SnSi5C6 (space group P3m1, No. 156), +2.4% biaxial (0001) strain at constant perpendicular cell length / PBE+D3 / hole mass (harmonic mean over directions): 0.626 m_e
1T-PtTe2 / PW91 / density of states within about 0.2 eV of the Fermi level: 0.418 states/eV per atom
Nb3WO8 (space group Cmmm, No. 65), under 6 GPa pressure / PET-MAD-S 1.6 (machine-learned potential) / volume: 11 Å³ per atom
HfTi2Nb3N6 (space group C2/m, No. 12), under uniaxial strain of -2% in the [001] direction / DFT (PBEsol) / lattice constant a: 13.41 Å / lattice constant b: 3.096 Å / lattice constant c: 6.054 Å / density: 8.637 g/cm³ / mean distance to the nearest neighbour: 2.131 Å / shortest distance from Nb to its first shell of neighbours: 2.148 Å
RuFeTe2Se2 (space group P2/m, No. 10), +1% biaxial strain parallel to (100) / DFT (PBE) (remark: doubtful) / lattice constant a: 5.097 Å / lattice constant b: 3.884 Å / lattice constant c: 6.202 Å / density: 7.721 g/cm³ / mean distance to the nearest neighbour: 2.489 Å / shortest distance from Fe to its first shell of neighbours: 2.442 Å
In3AsSb2 (space group Imm2), +2.25% biaxial strain in the (001) plane / DFT (PBEsol) / lowest optical phonon at the zone centre (negative if imaginary): 41.17 cm⁻¹
Ca4ZnO5 (space group I4/mmm, No. 139) / rigid-ion Morse (force field) / shear modulus (Hill average): 68.63 GPa / Young's modulus (Hill average): 173.7 GPa / elastic constant C11: 204.9 GPa / elastic constant C12: 106.0 GPa / elastic constant C13: 53.88 GPa / elastic constant C33: 273.7 GPa
ZrSiTe, sheet / r2SCAN meta-GGA (remark: doubtful: differences from other cells or methods may come from unequal k-meshes, smearings or other settings; without LO-TO splitting) / highest zone-center phonon frequency: 337 cm⁻¹
wolframite NiWO4, +3% axial strain along [100] at fixed cross-section / LDA+U (remark: not the ground state) / net magnetic moment: 0.3 μB per atom
BiTe (space group P63/mmc), started as NiAs type / PBE+D3(BJ) / density: 8.771 g/cm³ / mean distance to the nearest neighbour: 3.217 Å / lattice constant a: 4.122 Å / lattice constant c: 8.662 Å / shortest distance from Bi to another atom: 3.217 Å [lab value: BiTe (tsumoite, hexagonal, P-3m1): density = 8.16 g/cm³]
GeSiO4 (space group Cmmm, No. 65), under uniaxial strain of +2% in the [010] direction / rigid-ion Morse (force field) (remark: without LO-TO splitting) / highest zone-center phonon frequency: 986 cm⁻¹
NbTa3 (space group Cmmm, No. 65) / LDA+SOC / density of states within about 0.2 eV of the Fermi level: 1.518 states/eV per atom / mean Fermi velocity: 4.244 10⁵ m/s
Sb2SeTe2, sheet / DFT-LDA / mean electron effective mass: 0.09 electron masses
NbWMo2 (space group Pm, No. 6), +2% biaxial strain parallel to (001) / PET-OMAD-S (machine-learned potential) / volume: 16 Å³ per atom
RuWO5 (space group P4/nmm, No. 129) / DFT (PBEsol) / volume: 21 Å³ per atom
Na3BiO4 (space group Cmmm), -1.6% biaxial strain in the (001) plane / DFT (PBEsol) / lattice constant a: 6.605 Å / lattice constant b: 9.256 Å / lattice constant c: 3.332 Å / density: 5.575 g/cm³ / mean distance to the nearest neighbour: 2.207 Å / shortest distance from Na to its first shell of neighbours: 2.320 Å
zincochromite (ZnCr2O4), +2.4% biaxial strain parallel to (001) / optB86b-vdW+U (remark: not the ground state) / largest spin moment on one atom: 2.938 μB
SnSi4Ge5 (space group Imm2, No. 44) / GFN1-xTB (tight binding) / transverse speed of sound in a polycrystal: 2.936 km/s / elastic Debye temperature: 338.7 K
Nb3ZrO8 (space group I-42m, No. 121), +1.5% biaxial (110) strain at constant perpendicular cell length / MACE-MPA-0 (machine-learned potential) / energy relative to the unstrained cell: -0.729 meV/atom / mean in-plane stress, positive in tension: 1.045 GPa
Ga2Al2N3As (space group P3m1, No. 156), under uniaxial strain of +2% in the [11-20] direction / DFT (PBE) / lattice constant a: 3.328 Å / lattice constant c: 11.33 Å / density: 4.688 g/cm³ / mean distance to the nearest neighbour: 2.013 Å / shortest distance from Ga to its first shell of neighbours: 1.987 Å / longest distance from Ga to its first shell of neighbours: 2.025 Å
MgZrO3 (space group Pnma) / MACE-MPA-0 (machine-learned potential) / formation energy: -3.1 eV per atom
PbSnSSe (space group Pmm2, No. 25) / r2SCAN meta-GGA (remark: without LO-TO splitting) / highest zone-center phonon frequency: 176 cm⁻¹
Ag3Cu3Sn2 (space group Pm, No. 6), -0.75% biaxial strain parallel to (001) / r2SCAN meta-GGA / density of states within about 0.2 eV of the Fermi level: 0.216 states/eV per atom
CoNiSi4 (space group P4/mmm), +0.5% biaxial strain in the (001) plane / DFT (PBE) / lattice constant a: 3.840 Å / lattice constant c: 5.343 Å / density: 4.847 g/cm³ / mean distance to the nearest neighbour: 2.331 Å / shortest distance from Co to its first shell of neighbours: 2.328 Å / longest distance from Co to its first shell of neighbours: 2.328 Å
MgZn7S6Se2 (space group P3m1, No. 156), -3% biaxial strain parallel to (0001) / r²SCAN+rVV10 / hole mass (harmonic mean over directions): 0.432 m_e
Zn4Te3S (space group P-43m, No. 215), -2.4% biaxial (001) strain at constant perpendicular cell length / DFT (PBEsol) (remark: doubtful) / mean electronic relative permittivity: 8.458
WMoS4 (space group P-6m2, No. 187), under uniaxial strain of +3.6% in the [0001] direction / GW (G0W0@LDA) / theoretical band gap: 1.5 eV [lab value: unstrained WMoS4 (alloy, P63/mmc): band gap = 1.4 eV (photoluminescence at ambient conditions)]
alpha-MnS / DFT (PBEsol) (remark: not the ground state) / net magnetic moment: 2.1 μB per atom
NaNbO3 (space group R3c, No. 161) / GLLB-SC / theoretical smallest direct gap: 5.134 eV [lab value: NaNbO3 (Pbcm): smallest direct gap = 4.45 eV (295 K, spectroscopic ellipsometry)]
GeSc4Te7 (space group P-3m1, No. 164) / r²SCAN+rVV10 / mean electron effective mass: 0.66 electron masses
ZnCdSn2O6 (space group R3) / HSE06@PBE / theoretical smallest direct gap: 2.755 eV
LiNbO3 (space group C2/m, No. 12), +2% biaxial strain parallel to (001) / DFT (PBE) / theoretical band gap: 3.5 eV [lab value: unstrained LiNbO3 (R3c): optical gap = 3.81 eV (powder, direct allowed Tauc fit, UV-Visible Tauc plot)]